Simulation summary

β-Si3N4 (space group P63/m) by PBE (remark: without LO-TO splitting) -> highest-frequency Γ mode without LO–TO splitting 1029 cm-1 [lab value: highest zone-centre phonon 1047 cm⁻¹ (Raman)]
trigonal magnesium arsenide by PBEsol -> GH 26.00 GPa, Young's modulus E in the Hill approximation 67.68 GPa, elastic constant C11 101.7 GPa, elastic constant C12 48.65 GPa, elastic constant C13 29.82 GPa
TiSnS4, nanosheet, under an in-plane biaxial strain of +4.8% by PBE -> ionization potential 6.54 eV
Ti2Nb3N5 (space group C2/m), uniaxially strained by +1% along [100] by PET-MAD-S 1.6 (machine-learned potential) -> strain energy per atom 0.719 meV/atom, uniaxial stress (+ tensile, − compressive) 2.283 GPa
NaLaMn2O6 (space group P4/mmm), uniaxially strained by +1.6% along [110] by PBEsol (remark: not the ground state; doubtful) -> D(E) averaged from about 0.2 eV below to about 0.2 eV above EF 0.179 states/eV per atom, spin polarization ratio near the Fermi energy 98.96 %
Hf2NbNiSi4 (space group Pm) by PET-OMat-S (machine-learned potential) -> lowest optical-branch frequency at the BZ center (negative for an imaginary mode) 89.94 cm-1
MnCo2Zn7O10 (space group P3m1) by r²SCAN -> magnetization M 0.25 μB/atom
scandium aluminate (space group Pm-3m) by PBE (remark: without LO-TO splitting) -> highest-frequency Γ mode without LO–TO splitting 837 cm-1
GaAlN2 (space group P3m1), P3m1-ordered, unlike-pair fraction 38% by optB86b-vdW (remark: doubtful: it includes the strain energy of another functional's geometry) -> configurational energy relative to the ordered P3m1 structure containing 25% unlike pairs 0.521 meV/atom
NiFeSe2 (space group P-4m2) by r2SCAN+rVV10 (remark: not the ground state) -> D(E) averaged from about 0.2 eV below to about 0.2 eV above EF 0.777 states/eV per atom, average band velocity magnitude at EF 2.912 10⁵ m/s, spin polarization ratio near the Fermi energy 21.05 %, largest atomic spin magnetic moment 3.187 Bohr magnetons
Pb2Hg3Se5 (space group I-4m2) by PBEsol (remark: doubtful) -> harmonic average of the effective mass of holes over crystal directions 0.382 mₑ
γ-triphosphorus pentanitride (space group Imm2), -1.2% (001) biaxial strain by PET-OMat-S+D3(BJ) (machine-learned potential) -> atomic volume 9.0 A^3/atom [lab value: unstrained P3N5 (Imm2): volume 9.25 Å³/atom (diffraction)]